Computed values

formula; space group; system; lab value; functional; result
InAl3N4; Amm2; +3% biaxial strain in the (001) plane; -; r2SCAN; "lattice constant a 3.288 Å; lattice constant b 6.613 Å; lattice constant c 8.750 Å; density 4.395 g/cm³; mean distance to the nearest neighbour 1.932 Å; shortest distance from N to its first shell of neighbours 1.870 Å"
barium palladium zinc germanide (BaPdZn2Ge); Imm2; under 2 GPa pressure; -; r2SCAN; "lattice constant a 4.460 Å; lattice constant b 4.585 Å; lattice constant c 10.15 Å; density 7.154 g/cm³; mean distance to the nearest neighbour 2.697 Å; mean distance from the Ge site to its 5 nearest neighbours 2.564 Å"
niobium diphosphide; C2/m; -; density 5.392 g/cm³ (X-ray); r2SCAN; "lattice constant a 8.870 Å; lattice constant b 3.294 Å; lattice constant c 7.558 Å; density 5.326 g/cm³; mean distance to the nearest neighbour 2.462 Å; β of the conventional cell 119.0 °"
AgNbSe3; Cmcm; -; -; r2SCAN; "lattice constant a 3.546 Å; lattice constant b 14.69 Å; lattice constant c 8.226 Å; density 6.782 g/cm³; mean distance to the nearest neighbour 2.621 Å"
ordered Cd0.75Zn0.25Se0.5Te0.5; P3m1; -; -; r2SCAN; "lattice constant a 4.403 Å; lattice constant c 14.46 Å; density 5.582 g/cm³; mean distance to the nearest neighbour 2.660 Å"
barium ruthenium arsenide (BaRuAs); P4/nmm; biaxially strained by +2% in the (001) plane; -; r2SCAN; "lattice constant a 4.283 Å; lattice constant c 9.793 Å; density 5.793 g/cm³; mean distance to the nearest neighbour 2.773 Å; shortest distance from Ru to its first shell of neighbours 2.459 Å; longest distance from Ru to its first shell of neighbours 2.459 Å"
intermetallic Pt2Cu5Ni; I4/mmm; -; -; r2SCAN; "lattice constant a 5.183 Å; lattice constant c 7.366 Å; density 12.87 g/cm³; mean distance to the nearest neighbour 2.591 Å; shortest distance from Cu to its first shell of neighbours 2.591 Å; longest distance from Cu to its first shell of neighbours 2.598 Å"
BaTeSe2; P4mm; -; -; r2SCAN; "lattice constant a 5.413 Å; lattice constant c 4.350 Å; density 5.509 g/cm³; mean distance to the nearest neighbour 2.953 Å; shortest distance from Se to its first shell of neighbours 2.786 Å; longest distance from Se to its first shell of neighbours 2.786 Å"
Mg2SeTe; P3m1; -; -; r2SCAN; "lattice constant a 4.391 Å; lattice constant c 7.136 Å; density 3.556 g/cm³; mean distance to the nearest neighbour 2.631 Å"
magnesium carbodiimide; R-3m; under uniaxial strain of +0.5% in the [0001] direction; unstrained MgCN2 (R-3m): a = 3.273, c = 14.128 Å (powder X-ray diffraction); HSE06; "lattice constant a 3.265 Å; lattice constant c 14.17 Å; density 2.449 g/cm³; mean distance to the nearest neighbour 1.467 Å; shortest distance from C to its first shell of neighbours 1.222 Å; longest distance from C to its first shell of neighbours 1.222 Å"
ordered RuRh2In2.5Ga0.5; I4mm; under uniaxial strain of +3% in the [110] direction; -; r2SCAN; "lattice constant a 4.534 Å; lattice constant c 18.80 Å; density 10.82 g/cm³; mean distance to the nearest neighbour 2.726 Å; shortest distance from Ga to its first shell of neighbours 2.659 Å; longest distance from Ga to its first shell of neighbours 3.273 Å"
Mg2Y3Sc; P4/mmm; -; -; r2SCAN; "lattice constant a 3.725 Å; lattice constant c 12.23 Å; density 3.527 g/cm³; mean distance to the nearest neighbour 3.322 Å; shortest distance from Y to its first shell of neighbours 3.314 Å; longest distance from Y to its first shell of neighbours 4.181 Å"
SnInI2Br; Cm; -; -; r2SCAN; "lattice constant a 14.86 Å; lattice constant b 4.575 Å; lattice constant c 12.45 Å; density 4.616 g/cm³; mean distance to the nearest neighbour 3.036 Å; β of the conventional cell 105.4 °"
intermetallic Ir7Rh2; P-31m; -; -; r2SCAN; "lattice constant a 4.697 Å; lattice constant c 6.638 Å; density 20.31 g/cm³; mean distance to the nearest neighbour 2.703 Å"
Al2SSe2; Cc; -; -; r2SCAN; "lattice constant a 11.65 Å; lattice constant b 6.643 Å; lattice constant c 7.361 Å; density 3.325 g/cm³; mean distance to the nearest neighbour 2.282 Å; β of the conventional cell 121.2 °"
cesium strontium magnesium sulfide (Cs2SrMg2S4); C2/m; biaxially strained by -1.6% in the (001) plane; -; HSE06; "lattice constant a 16.10 Å; lattice constant b 4.185 Å; lattice constant c 8.261 Å; density 3.342 g/cm³; mean distance to the nearest neighbour 2.727 Å; shortest distance from S to its first shell of neighbours 2.379 Å"